Computed values

[HSE06] ordered ZnSe0.5S0.5 in P-4m2, 3 + 3 superlattice: calculated band-gap energy = 2.6 eV
[HSE06] CaSSeY in P4mm, 2 + 2 superlattice: calculated band-gap energy = 0.0 eV
[LAK] Ag2LiPSbYb in P3m1, 1 + 1 superlattice (remark: doubtful: so small a gap may close between the k-points; 4f levels left out): calculated band-gap energy = 0.0 eV
[HSE12s] ordered TiSe0.5S0.5 in P-6m2, 1 + 1 superlattice: calculated band-gap energy = 0.0 eV
[HSE06] N2ScY in P4/mmm, 1 + 1 superlattice: calculated band-gap energy = 1.0 eV
[PBEsol] ordered PbSe0.5S0.5 in P4/mmm, 3 + 3 superlattice (remark: doubtful: the gap is so narrow that the bands may be crossed or inverted): calculated band-gap energy = 0.1 eV [measured: PbSe0.5S0.5 (alloy, Fm-3m): band gap = 0.33 eV (300 K)]
[HSE06] ClIO4Pb2Sb2 in Amm2: calculated band-gap energy = 2.8 eV
[PBEsol0] AgO2P in Pm: calculated band-gap energy = 2.8 eV
[HSE06] NiPdB in P4/mbm, 1 + 1 superlattice: calculated band-gap energy = 0.0 eV
[HSE06] Ag2GeSTe2 in Cmc21: calculated band-gap energy = 0.8 eV
[DD-r2SCANH] HNbS2 in R3m: calculated band-gap energy = 2.4 eV
[PBEsol] Al4Ca2GeSn in Cmmm: calculated band-gap energy = 0.0 eV
[r2SCANh] GdLuO3 in P3m1, 1 + 1 superlattice: calculated band-gap energy = 5.5 eV
[DD-RSH-CAM] Ag2AlCl6FeI2 in P1, 1 + 1 superlattice: calculated band-gap energy = 4.6 eV
[SCAN0] Na2SSeSr in P3m1, 3 + 3 superlattice: calculated band-gap energy = 4.4 eV
[PBEsol] davemaoite (calcium metasilicate) in Pm-3m: calculated band-gap energy = 3.9 eV
[HSE06] GeHfRu in Pnma: calculated band-gap energy = 0.0 eV
[LDA] NiPtGe4 in P2/m, 1 + 1 superlattice: calculated band-gap energy = 0.0 eV
[vdW-DF-cx] AuCoCuSn in Pmmm: calculated band-gap energy = 0.0 eV
[HSE06] AgAlCuGaSe2Te2 in C2, 1 + 1 superlattice: calculated band-gap energy = 1.5 eV